Computed values

According to r2SCAN+rVV10, In3P2 (Cmc21) has a magnetic moment per atom of 0.00 μ_B/atom.
At the r2SCAN+rVV10 level, CoPt2IrTe6 (P2/m) shows a V/N of 23.4 Å3/atom.
According to r2SCAN+rVV10, Ag4Se (I4/m) has a formation energy of -0.01 eV per atom.
According to DFT-r2SCAN, the Co4Pt(231) surface (I4/m, tetragonal) has a specific surface energy of 2.21 J m-2.
At the DFT-r2SCAN level, NiPd (P4/mmm, tetragonal) shows a V/N of 12.8 Å3/atom.
According to DFT-r2SCAN, Mn4CoSiB2 (Amm2, orthorhombic) has a maximum on-site magnetic moment of 3.13 μ_B, a volume magnetization μ0M of 1.75 T, a magnitude of the spin polarization at the Fermi level of 15 % and a ferromagnetic stabilization energy relative to the lowest competing magnetic order of 12 meV per magnetic atom.
At the DFT-r2SCAN level, TaV2In (P4/mmm, tetragonal) shows a ρ_calc of 9.57 g/cm^3, an energy relative to the most stable decomposition products of 82 meV per atom, a cohesive energy per atom of 4.96 eV per atom and a density of states at the Fermi level of 0.72 per eV per atom.
At the r2SCAN+rVV10 level, CuIn2GeO6 (P21/c, monoclinic) shows a formation energy of -1.65 eV per atom.
According to DFT-r2SCAN, Al3NbO6 (P-1, triclinic) has a magnetic moment per atom of 0.00 μ_B/atom.
At the r2SCAN+U level, AgFe2F8 (Pmna) shows a maximum altermagnetic splitting ΔE_max of 0.31 eV, an average altermagnetic spin splitting of 0.109 eV and an altermagnetic (AM) stabilisation energy ΔE = min(E_non-AM) − min(EAM) of 15.3 meV per magnetic atom.
According to r2SCAN+U, SrNiO(BO3) (Pnma, orthorhombic) has a B0 of 122 GPa.
At the DFT-r2SCAN level, CrTiO4 (P21/c, monoclinic) shows a maximum on-site magnetic moment of 1.77 μ_B, a volume magnetization μ0M of 0.39 T, a magnitude of the spin polarization at the Fermi level of 100 % and a ferromagnetic stabilization energy relative to the lowest competing magnetic order of 10 meV per magnetic atom.
According to DFT-r2SCAN, Li2Sc3AsS4 (R-3m, rhombohedral) has a shear modulus of 37 GPa and a tensile modulus of 92 GPa.
According to PBEsol+DMFT at 600 K, paramagnetic, LaNbO3 (Pnma, orthorhombic) (double counting: following, bands: pbesol, kelvin: 600) has a gap in the paramagnetic DMFT spectral function of 0.0 eV, a m*/m_DFT from DMFT of 1.78, a γ per formula unit (DMFT) of 13.6 mJ/(mol K²), a maximum persistent local moment μ_loc (one Cartesian component, paramagnetic DMFT) of 0.71 μ_B and a maximum instantaneous local moment along a single axis (DMFT) of 1.68 μ_B.
According to r2SCAN+rVV10, cubic SrVO3 (Pm-3m, cubic) has a V/N of 11.2 Å3/atom. In the lab, it shows a volume of 11.33 Å³/atom (diffraction).
According to r2SCAN+rVV10, DyAlBr6 (P312) has a ρ_calc of 4.50 g/cm^3.